Simulation summary

Crystal  Space group  System  Method  Remark  Magnetic moment [μB per atom]  measured
tetragonal SnMnCa  P4/nmm  -  DFT-HSE06  not the ground state  1.6  -
cubic PdFe<sub>4</sub>Zr  F-43m  -  HISS  -  1.7  -
tetragonal AgEuSeF  P4/nmm  +3% strain along [110], no Poisson relaxation  DFT-r2SCAN  -  1.7  -
tetragonal MnK<sub>2</sub>Cl<sub>4</sub>Br<sub>2</sub>  I4/mmm  +2.4% biaxial strain parallel to (001), zero out-of-plane strain  DFT (LDA)  -  0.3  -
cubic AlNiCrTi  F-43m  [001] axis strained uniaxially by -2.4%  AM05+SOC  -  0.4  -
tetragonal Al<sub>8</sub>CoFeTi<sub>2</sub>  I4/mmm  same cell size and shape as Mn<sub>2</sub>FeCoAl<sub>8</sub>  AM05  -  0.1  -
L12-ordered CoNi<sub>3</sub>  -  under biaxial strain of +0.8% in the (001) plane  DFT-r2SCAN  doubtful: the cells may be in different spin or electronic states, so their differences needn't come from the stated change  1.0  unstrained CoNi3 (alloy, Fm-3m): saturation moment per atom = 0.9625 μB (magnetic induction)
tetragonal Al<sub>8</sub>CoFeCr<sub>2</sub>  I4/mmm  -  DFT-PBEsol  not the ground state  0.4  -